ScGaN2 (P4/mmm) by DFT (PBE) → lattice constant a 3.121 Å, lattice constant c 4.449 Å, density 5.470 g/cc, mean nearest-neighbor separation 2.207 Å
rhombohedral Co4GeSi3 (#146), (10-10) plane strained biaxially by -2% by DFT (PBEsol) → volume per atom 11 Å3/atom
monoclinic tantalum diarsenide (TaAs2) (#12), (010) plane strained biaxially by +1.6% by DFT (PBEsol) → volume per atom 18 Å3/atom
In2PAs (P3m1) by r2SCAN meta-GGA → Voigt–Reuss–Hill shear modulus 31.52 GPa, E_VRH 81.02 GPa, elastic stiffness constant C11 111.7 GPa, elastic stiffness constant C12 41.99 GPa, elastic stiffness constant C13 34.71 GPa
hexagonal diplatinum silicide (Pt2Si) (#194), at the lattice parameters of Ni2Si by rSCAN → D(E) averaged from about 0.2 eV below to about 0.2 eV above EF 0.322 states/eV per atom
trigonal Ge5Si7 (#156) by Tersoff (force field) → volume per atom 21 Å3/atom
monoclinic WTaSSe3 (#6), +1.5% [100] uniaxial strain by r²SCAN+D3(BJ) → D(E) averaged from about 0.4 eV below to about 0.4 eV above EF 0.299 states/eV per atom, E_strain 2.508 meV/atom, applied uniaxial stress (σ > 0 for tension) 2.684 GPa
corundum-type V2O3 (R-3c) by PBE+D2 → magnetic moment per atom 0.5 μB per atom
R8 Si (R-3) by EDIP (force field) (remark: doubtful: it relaxed to a cell whose proportions differ from the given one's by over 8%) → Voigt–Reuss–Hill shear modulus 12.37 GPa, E_VRH 35.65 GPa, energy per atom referenced to the Ia-3 structure 47.88 meV/atom, ν_VRH 0.441, empirically predicted hardness HV 1.867 GPa, longitudinal sound speed in the polycrystalline material 6.840 km/s [lab value: Si (Fd-3m): shear modulus 64.1 GPa, Young's modulus 165 GPa (single crystal, whisker), Poisson's ratio 0.279, Vickers hardness 11.7 GPa (175 g load); Si (cubic, Fd-3m): longitudinal speed of sound 8.98 km/s (0 K)]
hexagonal AlTi6SiC4 (#187), -3% [11-20] uniaxial strain by DFT (PBE) → lattice constant c 18.29 Å, density 4.429 g/cc, mean nearest-neighbor separation 2.202 Å, minimum first-shell coordination distance d_min of C 2.057 Å, largest C–ligand distance in the first coordination shell 2.214 Å, mean strain normal to the load axis 0.607 % [lab value: unstrained Ti3Si0.5Al0.5C2 (alloy, P63/mmc): density 4.35 g/cm³ (polycrystal, 298 K)]
hexagonal lanthanum oxide (La2O3) (#191), initially P-62m by DFT (PBE) (remark: without LO-TO splitting) → maximum zone-center phonon frequency (no LO-TO splitting) 554 1/cm [lab value: La2O3 (P-3m1): highest zone-centre phonon 408 cm⁻¹ (single crystal, Raman spectroscopy)]
MgCdZn2O4 (Cm) by MACE-MPA-0 (machine-learned potential) → lowest zone-center optical phonon frequency (negative if imaginary) 66.57 1/cm